Calculated properties

With DFT (PBEsol), we obtain for the Mg-Sc-Cu-Zn compound Mg2Sc2Cu3Zn (P-4m2) (in the unit cell of Mg2Sc2Au3Zn) a basal-plane resistivity due to electron-phonon scattering at room temperature of 25.00 uOhm cm, an e-ph resistivity at room temperature (I ∥ c) of 24.92 uOhm cm, an EPC constant λ of 0.505 and an electronic MFP λe (T = 300 K) of 4.601 nm.
Calculations on Co2ZnSn (I4/mmm) with DFT (PBEsol) yield a volume per atom of 12.9 A^3/atom.
Calculations on the potassium magnesium copper selenide KMgCuSe2 (P2/c) (external pressure of 2 GPa) with DFT-LDA yield a volume per atom of 22.2 A^3/atom.
With optB88-vdW, we obtain for the titanium cobalt germanide TiCoGe (P-62m) (under uniaxial strain of -1.2% in the [11-20] direction) a density of states within about 0.2 eV of the Fermi energy of 0.851 states/eV per atom, a degree of spin polarisation around EF of 9.05 % and a largest atomic spin magnetic moment of 0.211 Bohr magnetons.
With optB88-vdW, we obtain for the copper silver germanide CuAg7Ge (Imm2) (remark: doubtful: it includes the strain energy of another functional's geometry) an E_f of 0.07 eV atom⁻¹.
With DFT (PBEsol), we obtain for the titanium molybdenum nitride TiMoN2 (I41/amd) (in the unit cell of TiNbN2) a theoretical band gap of 0.00 eV.
Calculations on SrPtGa (P63/mmc) with DFT (PBEsol) yield a density of states within about 0.2 eV of the Fermi energy of 0.563 states/eV per atom, an orientationally averaged unscreened plasma frequency of 5.388 eV, a basal-plane Drude plasma energy ħω_p of 5.914 eV, an intraband plasma frequency ωp (E ∥ c) of 4.143 eV, a ⟨ρλ⟩ (orientational average) of 12.51 10⁻¹⁶ Ω m² and a ρ0λ within the basal plane of 10.98 10⁻¹⁶ Ω m².
With PET-OMAD-S (machine-learned potential), we obtain for Ca2Ag (I4/mmm) an E_f of -0.20 eV atom⁻¹.
With PET-MAD-S 1.6 (machine-learned potential), we obtain for TaNbWSi6 (Fmm2) a lowest optical phonon frequency at Γ (imaginary shown as negative) of 131.5 cm-1.
With DFT (PBEsol), we obtain for Ga4Al2P3As3 (P-4m2) an E_f of -0.40 eV atom⁻¹.
Calculations on chalcopyrite ZnSnAs2 (+1% biaxial strain in (001), no Poisson relaxation) with PET-MAD-S 1.6 (machine-learned potential) yield a strain energy of 1.915 meV/atom and a mean in-plane stress (negative in compression) of 1.208 GPa.
Calculations on Hf2TiTe6 (P-3m1) (+2% biaxial strain in the (0001) plane, other dimensions held) with rVV10 yield a theoretical band gap of 0.00 eV.
With DFT (PBEsol), we obtain for AgIn3P2Se2 (P-4m2) a second-order elastic constant C44 of 26.24 GPa, a Poisson's ratio νH in the Hill approximation of 0.343, a longitudinal sound velocity vl (polycrystalline) of 4.068 km/s, a vt (polycrystal) of 1.989 km/s and a Debye temperature ΘD from the average sound velocity of 223.6 K.
With rVV10, we obtain for the thallium gallium telluride TlGaTe2 (P3m1) an E_f of -0.14 eV atom⁻¹.
Calculations on CaPdAu6 (I4/mmm) with HSE06 hybrid DFT yield a volume per atom of 18.1 A^3/atom.
With r2SCAN meta-GGA, we obtain for AuAl2S3I (Cm) (remark: without LO-TO splitting) an ω_max(Γ) of 453 cm-1.
Calculations on the rubidium silver chloride RbAg2Cl3 (Immm) with SCAN0 yield a theoretical band gap of 3.81 eV.
Calculations on ordered In0.5Ga0.5P0.5Sb0.5 (Pmm2) (under uniaxial strain of +3% in the [100] direction) with r2SCAN meta-GGA yield a lowest optical phonon frequency at Γ (imaginary shown as negative) of 35.46 cm-1.
With PET-OMAD-S (machine-learned potential), we obtain for the potassium sodium sulfide KNaS (Pnma) (in the unit cell of KCuS) a lowest optical phonon frequency at Γ (imaginary shown as negative) of -159.4 cm-1.
With MACE-MPA-0 (machine-learned potential), we obtain for ordered WNbGe0.5Si3.5 (P4mm) a K0 of 225 GPa.
With SevenNet-l3i5 (machine-learned potential), we obtain for Cd2Si2Bi3Sb (C2) a volume per atom of 34.5 A^3/atom.
When CuInS2 (I-42d) is measured, the volume is 21.20 Å³/atom (diffraction). Calculations on chalcopyrite CuInS2 (I-42d) with DFT-LDA yield a volume per atom of 20.1 A^3/atom.
With HSE06 hybrid DFT, we obtain for the lanthanum scandium tin nitride La2Sc2Sn2N (I4/mmm) a lowest optical phonon frequency at Γ (imaginary shown as negative) of 78.79 cm-1.
With vdW-DF2, we obtain for InGa2BAs3P (Cm) (remark: doubtful: it includes the strain energy of another functional's geometry) an E_f of -0.01 eV atom⁻¹.